Calculated properties

Task: estimate the r²SCAN result for MgHgZnS3 (Pmm2).
Answer: volume per atom 22.6 A^3/atom

Task: estimate the LDA result for InPdTi6 (Pm-3, #200).
Answer: volume per atom 15.8 A^3/atom

Task: estimate the PET-OMat-S+D3(BJ) (machine-learned potential) result for Cd2Zn3S2Te3 (R3m).
Answer: volume per atom 26.9 A^3/atom

Task: estimate the GGA-PBEsol result for CuNb2CS2 (P3m1, #156).
Answer: volume per atom 14.3 A^3/atom

Q: What does GGA-PBEsol give for Ca3MgO4 (Cmmm) (-1.6% uniaxial strain along [001])?
A: The volume per atom is 12.4 A^3/atom.

Q: What does PET-MAD-S 1.6 (machine-learned potential) give for HfZnN2 (P3m1, #156) ([0001] axis strained uniaxially by +3%)?
A: The volume per atom is 12.2 A^3/atom.

Task: estimate the r²SCAN+rVV10 result for AlSr2O3H (I4mm, #107) ((110)-plane biaxial strain: -3%).
Answer: volume per atom 12.2 A^3/atom

Q: What does optB88-vdW give for Zr4CN3 (Pmmm, #47)?
A: The volume per atom is 12.4 A^3/atom.

Task: estimate the MS1 result for PtTa4 (Fmmm, #69).
Answer: volume per atom 17.0 A^3/atom

Task: estimate the HSE12 result for SbInO3 (Pnma, #62).
Answer: volume per atom 13.3 A^3/atom

Task: estimate the r²SCAN+D3(BJ) result for C2N2 (Pbca, #61) (pressure: 3 GPa).
Answer: volume per atom 13.2 A^3/atom

Q: What does rev-vdW-DF2 give for La3PAs2 (Immm, #71)?
A: The volume per atom is 28.9 A^3/atom.

Task: estimate the GGA-PBEsol result for Mo2AgScO8 (I-4m2, #119) (pressure: 7.5 GPa).
Answer: volume per atom 12.6 A^3/atom

Q: What does LDA give for ScBSe3 (R-3c, #167)?
A: The volume per atom is 21.2 A^3/atom.

Task: estimate the MACE-MPA-0 (machine-learned potential) result for Ir2Ta2La (Fmmm, #69).
Answer: volume per atom 21.7 A^3/atom

Q: What does PET-OMat-S (machine-learned potential) give for MgNiO2 (Pmmm) (-4.5% uniaxial strain along [001])?
A: The volume per atom is 9.3 A^3/atom.

Task: estimate the GGA-PBEsol result for Cu2LaP2 (P-3m1, #164).
Answer: volume per atom 17.8 A^3/atom

Task: estimate the WC result for ordered Mg0.5Cd0.5S (R3m, #160).
Answer: volume per atom 24.0 A^3/atom

Task: estimate the r²SCAN result for AlB2N3 (Cmc21, #36) (pressure: 4 GPa).
Answer: volume per atom 7.1 A^3/atom

Task: estimate the HSE06 result for LaPt2ZnAg (F222).
Answer: volume per atom 20.3 A^3/atom

Task: estimate the HSE06 result for LiTiB (Cmcm, #63).
Answer: volume per atom 13.3 A^3/atom

Task: estimate the GGA-PBEsol result for Hg2AgBS4 (Pmn21, #31).
Answer: volume per atom 20.2 A^3/atom

Q: What does r²SCAN+D3(BJ) give for LiKSe (P-6m2, #187)?
A: The volume per atom is 25.2 A^3/atom.
Experimentally, LiKSe (P4/nmm) has a volume of 24.62 Å³/atom (diffraction).

Q: What does HSE06 give for Li2TiCrS4 (P2/m)?
A: The volume per atom is 16.2 A^3/atom.

Task: estimate the HSE06 result for SbTe2 (C2/m, #12).
Answer: volume per atom 32.3 A^3/atom

Q: What does r²SCAN give for Al3IrTi (P3m1, #156)?
A: The volume per atom is 16.9 A^3/atom.

Q: What does WC give for MgCa2PAs (Cmc21, #36) ((010)-plane biaxial strain: +1.6%)?
A: The volume per atom is 24.7 A^3/atom.

Q: What does EAM (force field) give for WTa (P21/m, #11)?
A: The volume per atom is 16.8 A^3/atom.

Task: estimate the GFN1-xTB (tight binding) result for In2Al2As3Bi (R3m, #160).
Answer: volume per atom 26.8 A^3/atom

Task: estimate the r²SCAN result for rocksalt CdS ([110] axis strained uniaxially by -0.5%).
Answer: volume per atom 20.3 A^3/atom
In the lab, unstrained CdS (F-43m) shows a volume of 24.81 Å³/atom (diffraction).

Q: What does r²SCAN give for GaBAs2 (R3m, #160) ((10-10)-plane biaxial strain: +1%)?
A: The volume per atom is 18.4 A^3/atom.

Q: What does r²SCAN give for Au2AgTeSe3I (Cm, #8) ([001] axis strained uniaxially by +3%)?
A: The volume per atom is 29.5 A^3/atom.